First-principles data

yttrium nickel silicide YNi$_{2}$Si$_{2}$ (space group I4/mmm, #139); r2SCAN meta-GGA; average volume per atom 14.8 Å^3/atom; vs expt.: volume = 14.97 Å³/atom (diffraction)
ordered AlP$_{0.4}$As$_{0.4}$Sb$_{0.2}$ (space group Imm2, #44); r2SCAN meta-GGA; average volume per atom 23.1 Å^3/atom
A15 PtMo$_{3}$; r2SCAN meta-GGA; average volume per atom 15.5 Å^3/atom; vs expt.: volume = 15.50 Å³/atom (diffraction)
ordered Ba$_{0.75}$Ca$_{0.25}$Se (space group Cmmm, #65); DFT (PBEsol); average volume per atom 32.7 Å^3/atom
NiAs-type AlP (space group P63/mmc); HSE06 hybrid DFT; average volume per atom 15.9 Å^3/atom
barium arsenide BaAs$_{3}$ (space group C2/m, #12); vdW-DF3-opt2; average volume per atom 27.5 Å^3/atom
ordered Zn$_{0.25}$Cd$_{0.75}$P$_{2}$ (space group P1, #1); r2SCAN meta-GGA; average volume per atom 22.4 Å^3/atom
wurtzite CdSe (space group P63mc), -1% biaxial strain in the (11-20) plane; vdW-DF2; average volume per atom 32.0 Å^3/atom; vs expt.: unstrained CdSe (P63mc): volume = 28.05 Å³/atom (diffraction)
KRb3Sr4Bi4 (space group I4mm); r²SCAN+SOC; average volume per atom 47.6 Å^3/atom
intermetallic SrMgAg$_{5}$ (space group I$\bar{4}$m2, #119); r2SCAN meta-GGA; average volume per atom 20.7 Å^3/atom
ordered InP$_{0.5}$As$_{0.25}$Sb$_{0.25}$ (space group I$\bar{4}$, #82); PET-OMAD-S (machine-learned potential); average volume per atom 28.1 Å^3/atom
tin lead silicide Sn$_{2}$PbSi$_{5}$ (space group P$\bar{4}$2m, #111); DFT (PBEsol); average volume per atom 25.5 Å^3/atom
Bi4Se2S (space group R-3m), at 3 GPa; DFT-LDA; average volume per atom 26.8 Å^3/atom
Pb$_{2}$MgS$_{2}$Se (space group I4/mmm, #139); SCAN; average volume per atom 24.7 Å^3/atom
wurtzite ZnO (space group P63mc), -0.8% biaxial strain in the (10-10) plane; r2SCAN meta-GGA; average volume per atom 11.8 Å^3/atom; vs expt.: unstrained ZnO (P63mc): volume = 11.90 Å³/atom (293 K, diffraction)
intermetallic TiPt$_{4}$Al (space group Cmmm, #65), +1% biaxial strain in the (001) plane; r2SCAN meta-GGA; average volume per atom 15.1 Å^3/atom
ordered Hg$_{0.75}$Cd$_{0.25}$S (space group P$\bar{4}$3m, #215); PET-OMAD-S (machine-learned potential); average volume per atom 25.2 Å^3/atom
magnesium orthosilicate (Mg$_{2}$SiO$_{4}$) (space group Fd$\bar{3}$m, #227), -2.4% biaxial strain in the (001) plane; MACE-MPA-0+D3(BJ) (machine-learned potential); average volume per atom 9.2 Å^3/atom; vs expt.: unstrained Mg2SiO4 (Fd-3m): volume = 9.36 Å³/atom (diffraction)
BAl$_{3}$N$_{2}$P$_{2}$ (space group P3m1, #156); r2SCAN meta-GGA; average volume per atom 14.2 Å^3/atom
digallium pentatelluride (Ga$_{2}$Te$_{5}$) (space group I4/m, #87); PET-MAD-S 1.6 (machine-learned potential); average volume per atom 32.4 Å^3/atom
Ge2Si (space group P-3m1), +0.75% biaxial strain in the (0001) plane; Tersoff (force field); average volume per atom 22.0 Å^3/atom
CaMnBrCl5 (space group P1); rVV10; average volume per atom 26.4 Å^3/atom
rubidium bismuth sulfide RbBiS$_{2}$ (space group R3m, #160); PBEsol+D3(BJ); average volume per atom 26.9 Å^3/atom
CaScZn4 (space group Pmmm), -2% biaxial strain in the (001) plane; r2SCAN meta-GGA; average volume per atom 18.3 Å^3/atom
Ca$_{2}$O$_{2}$BrCl$_{2}$ (space group C2/m, #12); OFR2; average volume per atom 20.7 Å^3/atom
In2AlP3 (space group P3m1); DFT (PBEsol); average volume per atom 23.7 Å^3/atom
gallium(II) sulfide (GaS) (space group R$\bar{3}$m, #166); r²SCAN+D4; average volume per atom 21.6 Å^3/atom; vs expt.: GaS (P63/mmc): volume = 21.57 Å³/atom (diffraction)
titanium gallium nitride Ti$_{3}$GaN (space group Pm$\bar{3}$m, #221); vdW-DF3-opt1; average volume per atom 13.5 Å^3/atom
CdHg4S5 (space group Imm2); DFT (PBEsol); average volume per atom 25.2 Å^3/atom
ordered Cd$_{0.8}$Hg$_{0.2}$Se$_{0.2}$Te$_{0.8}$ (space group Imm2, #44); PET-OMAD-S (machine-learned potential); average volume per atom 33.1 Å^3/atom
ordered Ga$_{0.75}$Al$_{0.25}$Sb$_{0.25}$As$_{0.75}$ (space group Pm, #6); HSE06 hybrid DFT; average volume per atom 24.4 Å^3/atom
platinum cobalt oxide PtCoO$_{2}$ (space group R$\bar{3}$m, #166); AM05; average volume per atom 10.1 Å^3/atom